DFT results

RhCo7 in Fm-3m, +1.5% biaxial strain in the (001) plane
functional: DFT-PBEsol
net magnetization: 1.55 μB/atom

AgCrTe2 in Cm
functional: DFT-r2SCAN
remark: not the ground state
net magnetization: 0.00 μB/atom

VO2(R), [110], [001] shear strain component = +1.5%
functional: mBEEF
net magnetization: 0.33 μB/atom

NpB2 in P6/mmm
functional: DFT (LDA)
net magnetization: 0.00 μB/atom
experiment: saturation moment per atom = 0.1 μB (AlB2 type, approximate, magnetization)

VPSe in Immm
functional: DFT-HSE06
net magnetization: 0.30 μB/atom

Ba3NiNb2O9 in P-3m1, -1.5% uniaxial strain along [11-20]
functional: DFT-r2SCAN
net magnetization: 0.13 μB/atom
experiment: unstrained Ba3NiNb2O9 (P-3m1): saturation moment per atom = 0.1467 μB (polycrystal, in a saturating field, 1.4 K, high-field DC magnetization)

CaCoSb2 in P4/nmm, at 6 gigapascals
functional: DFT-r2SCAN
net magnetization: 0.21 μB/atom

MnFe3Pt in I4mm
functional: DFT-PBEsol
net magnetization: 2.15 μB/atom

Zn4MnSe4Te in I-4
functional: PBEsol+U
net magnetization: 0.50 μB/atom

FeCo in R-3m
functional: LDA (VWN)
net magnetization: 1.58 μB/atom
experiment: FeCo (CuZn type, Pm-3m): saturation moment per atom = 2.35 μB (0 K, ordered state)

MnCoF6 in R-3
functional: r²SCAN+rVV10
net magnetization: 0.00 μB/atom

HfZr2VN4 in Cm, uniaxial [100] strain of +0.75%
functional: DFT-r2SCAN
net magnetization: 0.00 μB/atom

Ti2Cu3 in I4/mmm, +2.25% shear strain between [001] and [100]
functional: DFT-r2SCAN
net magnetization: 0.28 μB/atom

Fe7Co5PtNi in P4mm, at 10 gigapascals
functional: OFR2
net magnetization: 2.12 μB/atom

Mg6RuS6O2 in I4/mmm
functional: TM
net magnetization: 0.13 μB/atom

MgMnCoPt in P-42m
functional: DFT-r2SCAN
net magnetization: 1.30 μB/atom

Nb2RuIrO8 in Imm2, +1.5% (001) biaxial strain, out-of-plane dimension fixed
functional: r²SCAN+SOC
net magnetization: 0.08 μB/atom

K2BaMnV2O8 in P-3m1, +2% (11-20) biaxial strain
functional: PBEsol+U
net magnetization: 0.36 μB/atom

Y3TiAl2O9 in P-3m1
functional: DFT-HSE06
net magnetization: 0.06 μB/atom

TiTa2Se4 in C2/m
functional: DFT-r2SCAN
net magnetization: 0.19 μB/atom

CrTiNbN3 in P3m1
functional: DFT-PBEsol
net magnetization: 0.38 μB/atom

Fe4CoNi15 in P4/mmm, -1% uniaxial strain along [110]
functional: HISS
net magnetization: 1.38 μB/atom

FeGa4Al in I4/mcm
functional: DFT-r2SCAN
net magnetization: 0.25 μB/atom

VTl2F4 in I4/mmm, -3% (110) biaxial strain, out-of-plane dimension fixed
functional: DFT-PBEsol
net magnetization: 0.40 μB/atom

rhombohedral CrCl3 in R-3
functional: rev-vdW-DF2
net magnetization: 0.75 μB/atom
experiment: saturation moment per atom = 0.72 μB (in a saturating field, magnetometry)

V2Sn3S2Se8 in P3m1
functional: TASK
net magnetization: 0.14 μB/atom

Co4Ni4N in I4/mmm, under uniaxial strain of +3.6% in the [001] direction, other dimensions fixed
functional: MS1
net magnetization: 1.02 μB/atom

Co2PdPtNi5 in P1
functional: DFT-HSE06
net magnetization: 1.01 μB/atom

Cs2CrF5 in P4/mmm
functional: DFT-r2SCAN
net magnetization: 0.00 μB/atom

MnBAsO in Pmc21, at 12 GPa
functional: DFT-r2SCAN
net magnetization: 0.00 μB/atom

V2Re2STe7 in P3m1
functional: r²SCAN+rVV10
net magnetization: 0.32 μB/atom

V2FePtNi4Pd4 in P1
functional: DFT-PBEsol
net magnetization: 0.49 μB/atom